W4S3Se4Te (Cm), -0.8% uniaxial strain along [010] | r2SCAN+D3(BJ) | calculated band gap: 1.03 eV
Mn2NiCo (Pmm2) | GGA-PBE | calculated band gap: 0.00 eV
HgBeS2 (P-6m2) | HSEsol | calculated band gap: 0.59 eV
NbMoS4, 2D sheet, uniaxial strain of +3% in the sheet plane, transverse to the shortest primitive vector | r²SCAN | calculated band gap: 0.00 eV
ordered Sn1.5Ge0.5SiN4 (Pm) | PBE0@PBE | calculated band gap: 3.19 eV
Fe2Co7Pd (P3m1) | r²SCAN | calculated band gap: 0.00 eV
MoGeSi (I4mm), +2.4% biaxial strain in the (001) plane, other dimensions held | GGA-PBEsol | calculated band gap: 0.00 eV
Ta3VO10 (Pm) | GGA-PBEsol | calculated band gap: 1.45 eV
Ga2AlSb3 (P3m1) | GGA-PBE (remark: doubtful: the gap is so narrow that the bands may be crossed or inverted) | calculated band gap: 0.08 eV
NbSe2, 2D sheet, +3% uniaxial strain along the shortest lattice vector | GGA-PBE | calculated band gap: 0.00 eV
CdI2-type MgI2, +1.6% (0001) biaxial strain, out-of-plane dimension fixed | r2SCAN+D3(BJ) | calculated band gap: 4.04 eV
ordered Sc0.5In0.25Al0.25N (I-4m2) | GW (G0W0@PBEsol) | calculated band gap: 2.67 eV
Sb2Te3 (R-3m), (0001) biaxial strain, ε = +1% | HSEsol (remark: doubtful: the step to a band edge, which was taken from another method's bands, may not hold here) | calculated band gap: 0.00 eV [observed: unstrained Sb2Te3 (R-3m): band gap 0.3 eV (300 K)]
ordered In0.5Al0.5P0.5As0.5 (P3m1), in the InGaPAs lattice | PBE+SOC | calculated band gap: 0.60 eV
B6N5P (R32) | HSE06@PBE | calculated band gap: 2.62 eV
Cs2O (R-3m), applied [0001]–[1-100] shear of +4.5% | PBE0@PBE | calculated band gap: 2.50 eV [observed: unstrained Cs2O (R-3m): band gap 2.0 eV (approximate)]
2H-GaAs, (0001) biaxial strain, ε = -1.5% | HSE | calculated band gap: 1.36 eV [observed: unstrained GaAs (sphalerite, F-43m): band gap 1.42 eV (298 K)]
CuAu-ordered GaAlAs2 (P-4m2) | LDA | calculated band gap: 1.03 eV
ordered Ge0.25Si0.75O2 (Immm), applied [010]–[100] shear of +6.75% | GW (G0W0@PBE) | calculated band gap: 6.52 eV
CsYCdSe3 (Cmcm) | AM05 | calculated band gap: 2.24 eV [observed: optical gap 2.54 eV (for light along the 11.1 Å axis, at an unstated temperature, by optical absorption, on a single crystal)]
B2 MnAu (Pm-3m), +3% (111) biaxial strain, out-of-plane dimension fixed | r²SCAN | calculated band gap: 0.00 eV [observed: unstrained MnAu (phase not stated): band gap 0 eV (metallic, no gap)]
HfSiN2O (Cm) | HSE | calculated band gap: 4.44 eV
ordered Sn0.25Si0.75O2 (R3m) | LDA | calculated band gap: 3.02 eV
rhombohedral BaTiO3 (R3m), +1% biaxial strain in the (0001) plane | AM05 | calculated band gap: 2.46 eV [observed: unstrained BaTiO3 (P4mm): band gap 3.05 eV (approximate value)]